DFT results

| formula | symmetry | case | method | remark | result | experimental value |
|---|---|---|---|---|---|---|
| PtFe15 | Pm-3m, #221 | uniaxially strained by +1% along [001] | TM | - | magnetic moment 2.29 μB per atom | - |
| CaCoIn | Pnma | at 0.5 GPa | hybrid DFT (HSE06) | - | density of states within about 0.4 eV of the Fermi level 0.599 states/eV per atom | - |
| YWO4 | I41/a, #88 | - | DFT (PBEsol) | - | volume 12.2 Å³ per atom | - |
| Hf2TiSiO8 | Cmm2, #35 | -3% (001) biaxial strain, out-of-plane dimension fixed | DFT (LDA) | - | electron effective mass 1.47 electron masses | - |
| UFeS3 | Cmcm | - | PET-OMat-S (machine-learned potential) | - | volume 16.7 Å³ per atom | - |
| Fe3Ge | Fm-3m, #225 | +2% (110) biaxial strain | HLE17 | - | magnetic moment 1.84 μB per atom | unstrained Fe3Ge (Fm-3m): saturation moment per atom = 1.323 μB (saturation magnetisation) |
| silver tetrathioarsenate (Ag3AsS4) | Pmn21, #31 | - | r2SCAN50 | - | theoretical smallest direct gap 4.356 eV | - |
| CoMnS3 | P21/m, #11 | - | DFT (LDA) | doubtful: it includes the strain energy of another functional's geometry | formation energy -0.82 eV per atom | - |
| BaMn2PSb | I4mm | spins ferromagnetic | DFT (LDA) | - | magnetic moment 0.63 μB per atom | - |
| La2RhCd4Ge2 | I4/mmm, #139 | - | hybrid DFT (HSE06) | - | theoretical band gap 0.00 eV | - |
| Sn5GeSi4 | Cm | - | MACE-MPA-0 (machine-learned potential) | - | lowest optical phonon at the zone centre (negative if imaginary) 43.04 cm⁻¹ | - |
| CoGaAl2 | Cmcm | - | r2SCAN-L | - | theoretical band gap 0.00 eV | - |
| Ba2BiCl | R-3m, #166 | - | DFT (r2SCAN) | - | elastic constant C13 15.86 GPa; elastic constant C33 20.33 GPa; elastic constant C44 16.84 GPa; Poisson's ratio (Hill average) 0.254; longitudinal speed of sound in a polycrystal 2.675 km/s; transverse speed of sound in a polycrystal 1.536 km/s | - |
| MgB2SiN4 | I-42m, #121 | - | hybrid DFT (HSE06) | doubtful | hole mass (harmonic mean over directions) 0.864 m_e | - |
| LiNbO3-type ZnPbO3 | - | - | DFT (r2SCAN) | - | theoretical smallest direct gap 0.186 eV | - |
| CaNi4Sb2 | R-3m, #166 | - | DFT (r2SCAN) | - | density of states within about 0.2 eV of the Fermi level 0.561 states/eV per atom | - |
| Sr2NbIrO6 | Fm-3m | - | SevenNet-l3i5 (machine-learned potential) | - | shear modulus (Hill average) 61.31 GPa; Young's modulus (Hill average) 165.2 GPa; elastic constant C11 333.3 GPa; elastic constant C12 103.6 GPa; elastic constant C44 39.16 GPa; Poisson's ratio (Hill average) 0.347 | - |
| Cu2ZnGeS2Te2 | C2 | - | PBEsol+D3(BJ) | - | volume 21.6 Å³ per atom | - |
| LaIrPd | Imma, #74 | +3% (001) biaxial strain | CHGNet 0.3.0 (machine-learned potential) | - | energy relative to the unstrained cell 9.610 meV/atom; mean in-plane stress, positive in tension 2.460 GPa | - |
| MgZnGaAl2 | I4mm, #107 | - | r2SCAN+SOC | - | density of states within about 0.2 eV of the Fermi level 0.222 states/eV per atom | - |
| MoSn3S6Se2 | C2/m | - | DFT (PBEsol) | - | volume 23.4 Å³ per atom | - |
| trisodium phosphide (Na3P) | Pm-3m, #221 | - | WC | - | volume 41.1 Å³ per atom | Na3P (P63/mmc): volume = 23.32 Å³/atom (165 K, diffraction) |
| TiReS4 | P-3m1, #164 | - | DFT (PBEsol) | - | magnetic moment 0.00 μB per atom | - |
| Ni4BPb | P4/mmm, #123 | - | LAK | - | density of states within about 0.2 eV of the Fermi level 0.576 states/eV per atom | - |
| L12 VPd3 | - | -0.5% (001) biaxial strain | MACE-MPA-0 (machine-learned potential) | - | energy relative to the unstrained cell 0.619 meV/atom; mean in-plane stress, positive in tension -1.343 GPa | - |
| Sn5Ge2C3 | R3m, #160 | - | MACE-MPA-0 (machine-learned potential) | - | volume 21.2 Å³ per atom | - |
| Ru4PtNi | Cm | Cm order with 38% unlike pairs | DFT (r2SCAN) | - | density of states within about 0.4 eV of the Fermi level 1.151 states/eV per atom; energy relative to the Amm2 order 10.38 meV/atom | - |
| Pt2BiN3 | P21 | - | DFT (PBEsol) | - | volume 15.1 Å³ per atom | - |
| MgGa2SnN4 | Pmm2, #25 | -3.6% [010] uniaxial strain, lateral dimensions fixed | DFT (r2SCAN) | - | energy relative to the unstrained cell 16.00 meV/atom; uniaxial stress, positive in tension -11.28 GPa | - |
| LuCuO3 | R-3c, #167 | constrained to the LaCuO3 lattice | DFT (PBEsol) | - | density of states within about 0.2 eV of the Fermi level 0.288 states/eV per atom | - |
| Co6Ru | C2/m, #12 | - | MACE-MPA-0 (machine-learned potential) | without LO-TO splitting | highest zone-center phonon 215 cm⁻¹ | - |
| Cd3STe2 | Imm2, #44 | -1% (001) biaxial strain | r2SCAN+rVV10 | - | energy relative to the unstrained cell 0.941 meV/atom; mean in-plane stress, positive in tension -0.410 GPa | - |